Compound	Space group	Functional	Volume [Å³/atom]	experiment
CaAl2Si2-type BaCd2As2	P-3m1	r2SCAN	27.7	-
YTc4P2	Cmmm	r2SCAN	15.5	-
CaGa2S4	Cccm	r2SCAN+rVV10	21.8	CaGa2S4 (P21/c): volume = 22.55 Å³/atom (270 K, diffraction)
Ga2Rh3Ca	P6/mmm	r2SCAN	17.1	-
LaAgC2O6	Pmc2_1	r2SCAN+rVV10	12.2	-
Al4NiLa	Pmma	r2SCAN	18.3	-
Sr2ZnTeO6	C2/m	r2SCAN+rVV10	12.4	-
SnMgBi2O6	R3	r2SCAN	13.3	-